DFT results

Rb2PdHg2Cl8 (C2/m) by PET-OMat-S (machine-learned potential) => volume per atom 31.6 A^3/atom; vs experiment: volume 27.85 Å³/atom (diffraction)
Sn2SiGeO8 (#119) by PBEsol => electron effective mass 0.22 m_0
PbHfSr4O8 (#10), +6.75% shear, axes [001] and [010] by PBEsol => lowest zone-center optical phonon frequency (negative if imaginary) 29.91 1/cm, mean high-frequency relative permittivity 4.372, mean long-wavelength refractive index 2.091
AlAg2Y3 (#164) by PBEsol => volume per atom 23.1 A^3/atom